At the RPBE level, Ga2AlN3 [P6_3mc] shows an electron effective mass m* of 0.22 m₀. At the DFT-PBE level, zinc selenide [P6_3mc] (on the lattice of ZnS) shows a theoretical E_gap of 1.8 eV. As measured, unstrained ZnSe (F-43m) has a band gap of 2.82 eV. At the HSE06@PBE level, rutile tin dioxide [P4_2/mnm] (+2% uniaxial strain along [100]) shows a theoretical E_gap of 2.7 eV. When unstrained SnO2 (P42/mnm) is measured, the band gap is 3.59 eV. At the PET-OMAD-S+D3(BJ) (machine-learned potential) level, PZT 50/50 [P4mm] (+0.8% biaxial strain in the (001) plane) shows an elastic strain energy of 1.076 meV per atom and an average in-plane stress (tensile positive) of 1.673 GPa. According to DFT-PBEsol, Sc5InN6 [C2/m] has a unit-cell edge length a of 16.48 Å, a b lattice parameter of 3.187 Å, a length of lattice vector c of 5.507 Å, a ρ of 5.155 g/cm^3, a mean nearest-neighbour distance of 2.217 Å and a β (conventional cell) of 109.3 °. According to DFT-PBE, Ga3AlO6 [Cm] (+0.5% biaxial strain in the (100) plane) has an electron effective mass m* of 0.26 m₀. According to DFT-r2SCAN, TiTaRuCo5 [Pmm2] (+2% biaxial strain in the (100) plane, other dimensions held) has a mean nearest-neighbour distance of 2.559 Å, a minimum distance from Ti to its nearest neighbors of 2.540 Å and a longest Ti–neighbour distance in the first coordination sphere of 2.627 Å. At the DFT-PBEsol level, Ga3AlAs4 [Pmm2] (+3% uniaxial strain along [100]) shows a unit-cell edge length a of 4.130 Å, a b lattice parameter of 8.021 Å, a length of lattice vector c of 5.576 Å, a ρ of 4.816 g/cm^3, a mean nearest-neighbour distance of 2.454 Å and a minimum distance from As to its nearest neighbors of 2.452 Å.